Simulation summary

With DFT (PBEsol), we obtain for orthorhombic ZrTiO4 (zirconium titanate) (#51) ((2,2) superlattice) a computed band gap E_g of 1.88 eV. Measurements on ZrTiO4 (alloy, Pbcn) find a band gap of 3.65 eV (diffuse reflectance at room temperature).
With DD-r2SCANH, we obtain for tetragonal Rb2SrCaP2 (#115) a computed band gap E_g of 2.53 eV.
With hybrid DFT (HSE06), we obtain for rhombohedral CuSbTe2 (copper antimony ditelluride) (#166) a computed band gap E_g of 0.95 eV.
With hybrid DFT (HSE06), we obtain for rhombohedral Mo4C3 (#166) a computed band gap E_g of 0.00 eV.
With hybrid DFT (HSE06), we obtain for tetragonal In2AsP (#123) ((1,1) superlattice) a computed band gap E_g of 0.00 eV.
Calculations on zvyagintsevite (Pd3Pb) with PBEsol+DMFT yield a computed band gap E_g of 0.00 eV.
Calculations on rhombohedral Au2NiRhO4 (#166) ((2,2) superlattice) with PBEsol+DMFT yield a computed band gap E_g of 0.00 eV.
Calculations on Ga2Se2Te (I41md) with DFT (r2SCAN) yield a computed band gap E_g of 2.10 eV.
Calculations on orthorhombic V2Ni3Pd3 (#59) ((2,2) superlattice) with PBEsol+DMFT yield a computed band gap E_g of 0.00 eV.
Calculations on rhombohedral NbMoS4 (#160) ((2,2) superlattice) with rVV10 yield a computed band gap E_g of 0.00 eV.
With hybrid DFT (HSE06), we obtain for post-perovskite MgGeO3 (Cmcm) a computed band gap E_g of 4.81 eV. As measured, MgGeO3 (Pbca) has an optical gap of 5.68 eV (polycrystal, 295 K, diffuse reflectance).
With DFT (r2SCAN), we obtain for orthorhombic La2ZrTiSiGe (#17) ((1,1) superlattice) a computed band gap E_g of 0.00 eV.
Calculations on monoclinic Cs2BiSbTe4 (#6) ((2,2) superlattice) with DD-RSH-CAM (remark: doubtful: the step to a band edge, which was taken from another method's bands, may not hold here) yield a computed band gap E_g of 1.19 eV.
Calculations on Co4Pd (Immm) with PBEsol+DMFT yield a computed band gap E_g of 0.00 eV.
With rev-vdW-DF2, we obtain for 3R-TaSe2 (R3m) a computed band gap E_g of 0.00 eV. Measurements on it find a band gap of 0 eV (a metal, no gap).
Calculations on orthorhombic MgSiAsP (#24) ((1,1) superlattice) with r2SCAN+D4 yield a computed band gap E_g of 1.53 eV.
Calculations on orthorhombic LaYScGaC (#47) ((1,1) superlattice) with hybrid DFT (HSE06) yield a computed band gap E_g of 0.00 eV.
Calculations on a sheet of Ni2SnTe2 (two layers, turned 180°, Te over Sn) with HSE06+D3(BJ) yield a computed band gap E_g of 0.00 eV.
Calculations on tetragonal La2AgAuIn6 (#99) ((1,1) superlattice) with DFT-LDA yield a computed band gap E_g of 0.00 eV.
Calculations on Ir2Sn2SeS (P-1) (4 + 4 superlattice) with M08-HX yield a computed band gap E_g of 3.19 eV.
Calculations on monoclinic Ti2SiGe (#14) ((2,2) superlattice) with DFT (PBEsol) yield a computed band gap E_g of 0.00 eV.
Calculations on Ta3Fe (Cmcm) with DFT (PBEsol) yield a computed band gap E_g of 0.00 eV.
With hybrid DFT (HSE06), we obtain for AgCuAlGaSe2Te2 (P2) (2 + 2 superlattice) a computed band gap E_g of 1.56 eV.
Calculations on monoclinic HfTiNb4 (#12) ((2,2) superlattice) with HISS yield a computed band gap E_g of 0.00 eV.